compound & symmetry & method & theoretical bandgap energy [eV] & measured \\
\hline
half-Heusler ScPdSb & F-43m & GW (G0W0@r2SCAN) & 0.39 & band gap 0.23 eV \\
Ba2YPtO6 & Fm-3m & HSE06 & 0.34 & - \\